{"compound": "Ba2ZnTeO6", "space_group": "R-3m", "method": "PET-MAD-S 1.6 (machine-learned potential)", "remark": "without LO-TO splitting", "maximum zone-center phonon frequency (no LO-TO splitting) [cm⁻¹]": 738}
{"compound": "Hg-Ag compound Hg7Ag2", "space_group": "P-31m, no. 162", "method": "BEEF-vdW", "remark": "doubtful: it relaxed to a cell whose proportions differ from the given one's by over 8%", "DOS within ~0.2 eV of EF [states/eV per atom]": 0.370}
{"compound": "hafnium chromium silicide (Hf2CrSi2)", "space_group": "C2/m, no. 12", "method": "PET-OMat-S (machine-learned potential)", "ΔHf [eV/atom]": -0.63}
{"compound": "TlC4O2F2", "space_group": "P-1, no. 2", "method": "DFT-PBEsol", "ΔHf [eV/atom]": -0.85}
{"compound": "wolframite-type magnesium wolframate", "space_group": "P2/c, no. 13", "system": "uniaxial ε_[010] = -1.5%, ε⊥ = 0", "method": "hybrid DFT (HSE06)", "electron effective mass [m₀]": 2.40}
{"compound": "HgInPSe", "space_group": "R3m, no. 160", "method": "SOGGA", "remark": "without LO-TO splitting", "maximum zone-center phonon frequency (no LO-TO splitting) [cm⁻¹]": 304}
{"compound": "C8H5BrN4", "space_group": "P-1", "system": "at 3 GPa", "method": "r2SCAN+rVV10", "mean atomic volume [Å³ per atom]": 9.6}
{"compound": "manganese monoboride", "space_group": "Cmcm, no. 63", "system": "(001) in-plane biaxial strain of +3%", "method": "DFT (LDA)", "DOS within ~0.2 eV of EF [states/eV per atom]": 0.770, "mean magnitude of the group velocity on the Fermi surface [10⁵ m/s]": 2.439, "spin polarization near the Fermi level [%]": 23.76, "largest on-site spin moment [Bohr magnetons]": 1.611}
{"compound": "CoPtAgCu", "space_group": "Pmm2", "method": "EAM (force field)", "mean atomic volume [Å³ per atom]": 13.5}
{"compound": "C8H8N2O2", "space_group": "C2/c", "system": "at 1.5 GPa", "method": "OFR2", "hole effective mass (harmonic mean over directions) [m₀]": 3.016}
{"compound": "CsO3I", "space_group": "R3m, no. 160", "experiment": "volume 20.37 Å³/atom (296 K, diffraction)", "method": "DFT-PBEsol", "mean atomic volume [Å³ per atom]": 19.6}
{"compound": "C4H7I2NTe2", "space_group": "Cc, no. 9", "system": "[001] axis strained uniaxially by +1.2%", "method": "DFT-PBEsol", "remark": "doubtful", "electron effective mass [m₀]": 1.92}
{"compound": "C3H3N7O3", "space_group": "P-1", "system": "+1.6% biaxial strain in the (100) plane, other dimensions held", "method": "rVV10", "remark": "doubtful", "hole effective mass (harmonic mean over directions) [m₀]": 4.119}
{"compound": "niobium nickel silicide (Nb2Ni3Si4)", "space_group": "P-3m1, no. 164", "method": "MACE-MPA-0 (machine-learned potential)", "mean atomic volume [Å³ per atom]": 14.6}
{"compound": "Mn-Fe-Ga compound MnFe5Ga4", "space_group": "P4/mmm, no. 123", "system": "shear strain of +1.12% between the [100] and [001] directions", "method": "hybrid DFT (HSE06)", "remark": "doubtful: it relaxed to a cell whose proportions differ from the given one's by over 8%", "calculated band gap [eV]": 0.00}
{"compound": "Mg2Hg2SSe3", "space_group": "R3m", "system": "-1.5% uniaxial strain along [1-100]", "method": "DFT-PBEsol", "mean atomic volume [Å³ per atom]": 26.5}